DFT results

- Cd1 O4 Sc2 in Fd-3m: GGA-PBE (remark: without LO-TO splitting) highest zone-center phonon 607 cm⁻¹
- Al4 Bi2 P1 Sb1 in P3m1: r²SCAN (remark: without LO-TO splitting) highest zone-center phonon 411 cm⁻¹
- S8 Sn3 Ti1 in R-3m, lattice fixed to that of ZrSn3S8: PET-OMat-S (machine-learned potential) (remark: without LO-TO splitting) highest zone-center phonon 312 cm⁻¹
- Ga1 In4 N5 in R-3m: MACE-MPA-0 (machine-learned potential) (remark: without LO-TO splitting) highest zone-center phonon 508 cm⁻¹
- Mo1 O6 Te1 in P4mm: PET-OMAD-S (machine-learned potential) (remark: without LO-TO splitting) highest zone-center phonon 919 cm⁻¹
- Cl2 Cu1 Li1 in P4/mmm: PET-OMat-S (machine-learned potential) (remark: without LO-TO splitting) highest zone-center phonon 232 cm⁻¹
- Sb4N5 in I4/m: PET-OMat-S (machine-learned potential) (remark: without LO-TO splitting) highest zone-center phonon 411 cm⁻¹
- zinc-blende ZnTe, ε_biax = +1% in the (110) plane: GGA-PBEsol (remark: without LO-TO splitting) highest zone-center phonon 178 cm⁻¹; vs experiment: unstrained ZnTe (zinc blende, F-43m): highest zone-centre phonon = 177 cm⁻¹ (single crystal, 300 K, off-resonance Raman)
- Ga2PSb in R-3m, on the lattice of In2PSb: PET-OMat-S (machine-learned potential) (remark: without LO-TO splitting) highest zone-center phonon 129 cm⁻¹
- MnP-type NiSi in Pnma: CHGNet 0.3.0 (machine-learned potential) (remark: doubtful: it relaxed to a cell whose proportions differ from the given one's by over 8%; without LO-TO splitting) highest zone-center phonon 299 cm⁻¹; vs experiment: NiSi (Pnma): highest zone-centre phonon = 398 cm⁻¹ (film, Raman scattering at room temperature)
- Mo1 S2, 2D sheet, under an in-plane biaxial strain of -0.8%: REBO (force field) (remark: without LO-TO splitting) highest zone-center phonon 504 cm⁻¹
- Hf1 O4 Si1 in F-43m: PBE+D3(BJ) (remark: without LO-TO splitting) highest zone-center phonon 1055 cm⁻¹; vs experiment: Hf1 O4 Si1 (I41/amd): highest zone-centre phonon = 1018 cm⁻¹ (Raman spectroscopy)
- ThTi2O6 in C2/m: r²SCAN (remark: without LO-TO splitting) highest zone-center phonon 763 cm⁻¹; vs experiment: highest zone-centre phonon = 765 cm⁻¹ (brannerite (monoclinic), ceramic, Raman spectroscopy)
- KLaSn2O6 in P4/mmm: r²SCAN (remark: without LO-TO splitting) highest zone-center phonon 760 cm⁻¹
- Cl1 Cs2 I5 Sn1 in I4mm: GGA-PBE (remark: without LO-TO splitting) highest zone-center phonon 248 cm⁻¹
- Hg1 Mg2 O4 Zn1 in P4mm: GGA-PBEsol (remark: without LO-TO splitting) highest zone-center phonon 556 cm⁻¹
- Mg1 O2 Zn1 in Pmc21, +0.8% axial strain in the [100] direction: GGA-PBEsol (remark: without LO-TO splitting) highest zone-center phonon 549 cm⁻¹
- Al4 P3 Sb1 in Amm2: PET-OMAD-S (machine-learned potential) (remark: without LO-TO splitting) highest zone-center phonon 426 cm⁻¹
- Sn2CO2, sheet: GGA-PBEsol (remark: without LO-TO splitting) highest zone-center phonon 682 cm⁻¹
- F3 Lu1 in P-3m1, ε_biax = +1.2% in the (0001) plane: GGA-PBE (remark: without LO-TO splitting) highest zone-center phonon 433 cm⁻¹; vs experiment: unstrained F3 Lu1 (Pnma): highest zone-centre phonon = 528 cm⁻¹ (295 K, polarized Raman)
- In1 La2 Ni1 Sb4 in P-4m2: GGA-PBE (remark: without LO-TO splitting) highest zone-center phonon 161 cm⁻¹
- B5 N1 P4 in R3m: GFN1-xTB (tight binding) (remark: without LO-TO splitting) highest zone-center phonon 929 cm⁻¹
- Au2In2SnSb in Pmm2: MACE-MPA-0 (machine-learned potential) (remark: without LO-TO splitting) highest zone-center phonon 128 cm⁻¹
- Al1 O3 Sc1 in P3m1: PBE+D3(BJ) (remark: without LO-TO splitting) highest zone-center phonon 790 cm⁻¹